Formula, Space group, Theory, Result, measured
AlN, P42/mnm, HSE06, calculated minimum direct energy gap 5.20 eV, "AlN (F-43m): smallest direct gap = 5.93 eV (film, spectroscopic ellipsometry)"
Tl2MgO4, Imma, r²SCAN, calculated minimum direct energy gap 0.19 eV, -
LaYS3, Pnma, r2SCANh, calculated minimum direct energy gap 1.72 eV; D_calc 4.59 g/cm3; energy relative to competing phases 9 meV/atom, LaYS3 (P21/m): band gap = 2.0 eV (at an unstated temperature)
RbLuHf2O6, Ima2, r2SCAN+rVV10, calculated minimum direct energy gap 4.96 eV, -
neighborite (NaMgF3), -, HSE06, calculated minimum direct energy gap 9.40 eV, -
K2MgF4, I4/mmm, HSE06, calculated minimum direct energy gap 8.84 eV; D_calc 2.82 g/cm3; energy relative to competing phases -3 meV/atom, density = 2.88 g/cm³ (pycnometry)
Na6O(SeO4)2, Fm-3m, HSE06, calculated minimum direct energy gap 3.31 eV, -
chalcopyrite LiInTe2, I-42d, HSE06, calculated minimum direct energy gap 2.29 eV; calculated energy gap including spin-orbit interaction 2.00 eV; D_calc 4.72 g/cm3; energy relative to competing phases -44 meV/atom, "band gap = 1.46 eV (chalcopyrite), band gap = 1.5 eV (tetragonal, direct), density = 4.87 g/cm³ (tetragonal)"
OsBP5, Pc, HSE06, calculated minimum direct energy gap 2.11 eV, -
CaBe3O4, Ama2, r²SCAN, calculated minimum direct energy gap 4.80 eV, -
Rb2Bi2ZrSe6, P-31m, HSE06, calculated minimum direct energy gap 2.10 eV, -
LiAgIn2S4, Pc, HSE06, calculated minimum direct energy gap 2.44 eV, -